Within r2SCAN+D3, orthorhombic lanthanum indate is found to have a unit-cell edge length a of 5.934 Å, a lattice constant b of 8.222 Å and a unit cell dimension c of 5.720 Å. As measured, it has a = 5.92, b = 8.2, c = 5.71 Å (polycrystal, 95% dense, powder X-ray diffraction, on the paper's own axes).
Within PBE0, CuAl2-type iron digermanide is found to have a unit-cell edge length a of 5.982 Å and a unit cell dimension c of 4.949 Å. When FeGe2 (I4/mcm) is measured, a = 5.9, c = 4.94 Å (tetragonal).
Ba₃MgTa₂O₉ (barium magnesium tantalate) (P3̄m1) was studied in HSE06, where its unit-cell edge length a equals 5.771 Å and its unit cell dimension c equals 7.091 Å. In the lab, it shows a = 5.774, c = 7.094 Å (1:2 ordered hexagonal perovskite).
Within r2SCAN+D3, LuNiSi₃ (Cmmm) is found to have a unit-cell edge length a of 3.857 Å, a lattice constant b of 20.672 Å and a unit cell dimension c of 3.856 Å.
Within r2SCAN+D4, 2H-gallium(II) sulfide is found to have a unit-cell edge length a of 3.580 Å and a unit cell dimension c of 15.590 Å. Experimentally, GaS (P63/mmc) has a = 3.587, c = 15.492 Å (hexagonal).
Within optB86b-vdW, PdPb2 (I4/mcm) is found to have a unit-cell edge length a of 6.944 Å and a unit cell dimension c of 5.869 Å. When PdPb2 (I4/mcm) is measured, a = 6.859, c = 5.838 Å.
Within r2SCAN+D4, Rb₂Zn₃(SeO₃)₄ (P2₁/c) is found to have a unit-cell edge length a of 14.083 Å, a lattice constant b of 6.999 Å, a unit cell dimension c of 14.644 Å and an interaxial angle β of 94.33 °.
Within PBE, tetragonal titanium beryllide is found to have a unit-cell edge length a of 7.322 Å and a unit cell dimension c of 4.155 Å. In the lab, TiBe12 (I4/mmm) shows a = 7.376, c = 4.2 Å (powder, 303 K, X-ray diffraction).
BaAg₂SnS₄ (I222) was studied in r2SCAN+D3, where its unit-cell edge length a equals 6.851 Å, its lattice constant b equals 7.137 Å and its unit cell dimension c equals 8.087 Å. Measurements on it find a = 6.885, b = 7.122, c = 8.136 Å (single crystal, single-crystal X-ray diffraction, on the paper's own axes).
marcasite-type ruthenium diarsenide was studied in rev-vdW-DF2, where its unit-cell edge length a equals 5.464 Å, its lattice constant b equals 6.217 Å and its unit cell dimension c equals 2.999 Å. Measurements on it find a = 5.41, b = 6.17 Å (on the paper's own axes).
V₂CAs MAX phase was studied in r2SCAN+D4, where its unit-cell edge length a equals 3.101 Å and its unit cell dimension c equals 11.217 Å. Experimentally, V2CAs (P63/mmc) has a = 3.11, c = 11.3 Å (MAX phase).
haydeeite (Cu₃Mg(OH)₆Cl₂) was studied in r2SCAN+rVV10, where its unit-cell edge length a equals 6.196 Å and its unit cell dimension c equals 5.717 Å. In the lab, it shows a = 6.273, c = 5.747 Å (293 K, diffraction).
perovskite sodium manganese trifluoride was studied in rev-vdW-DF2, where its unit-cell edge length a equals 5.771 Å, its lattice constant b equals 8.002 Å and its unit cell dimension c equals 5.526 Å. In experiments on it, a = 5.747, b = 8.004, c = 5.548 Å (diffraction, on the paper's own axes).
orthorhombic dicobalt silicide was studied in vdW-DF2, where its unit-cell edge length a equals 5.075 Å, its lattice constant b equals 3.774 Å and its unit cell dimension c equals 7.141 Å. In experiments on Co2Si (Pnma), a = 4.906, b = 3.729, c = 7.09 Å (powder, Guinier X-ray diffraction, on the paper's own axes).
CuSO₄ (copper sulphate) (Pnma) was studied in r2SCAN, where its unit-cell edge length a equals 8.385 Å, its lattice constant b equals 6.662 Å and its unit cell dimension c equals 4.878 Å. As measured, CuSO4 (Pnma) has a = 8.396, b = 6.676, c = 4.827 Å (single crystal, 100 K, single-crystal X-ray diffraction, on the paper's own axes).
B2 ScAl was studied in r2SCANh, where its unit-cell edge length a equals 3.365 Å. As measured, it has a = 3.388 Å.
Within r2SCAN+D3, hcp yttrium is found to have a unit-cell edge length a of 3.620 Å and a unit cell dimension c of 5.836 Å. Experiment gives Y (P63/mmc) a = 3.65, c = 5.73 Å (293 K).
β-disodium disulfide (P6₃/mmc) was studied in AM05, where its unit-cell edge length a equals 4.501 Å and its unit cell dimension c equals 10.233 Å. In experiments on it, a = 4.494, c = 10.228 Å (β, Li2O2 type, X-ray diffraction).
Within BEEF-vdW, NaCl-type lanthanum phosphide is found to have a unit-cell edge length a of 6.068 Å. Experiment gives it a = 6.01 Å (rock-salt).
Rb₂ZrF₆ (rubidium hexafluorozirconate) (P3̄m1) was studied in LDA, where its unit-cell edge length a equals 5.951 Å and its unit cell dimension c equals 4.594 Å. Measurements on it find a = 6.16, c = 4.82 Å (X-ray diffraction).
Within PBE0, Cs2CuCl4 (Pnma) is found to have a unit-cell edge length a of 9.965 Å, a lattice constant b of 7.748 Å and a unit cell dimension c of 12.540 Å. Experimentally, it has a = 9.719, b = 7.658, c = 12.358 Å (diffraction, on the paper's own axes).
Within r2SCANh, epsilon-tellurium tetraiodide is found to have a unit-cell edge length a of 17.494 Å and a unit cell dimension c of 12.013 Å. As measured, it has a = 16.12, c = 11.2 Å (tetragonal, X-ray diffraction).
Within r2SCANh, KIO₄ (potassium periodate) (I4₁/a) is found to have a unit-cell edge length a of 5.737 Å and a unit cell dimension c of 12.427 Å. Experiment gives it a = 5.731, c = 12.605 Å (scheelite, 303 K, X-ray powder diffraction).
tetragonal triuranium silicide was studied in HSEsol, where its unit-cell edge length a equals 5.983 Å and its unit cell dimension c equals 8.413 Å. When it is measured, a = 6.03, c = 8.696 Å (δ, tetragonal).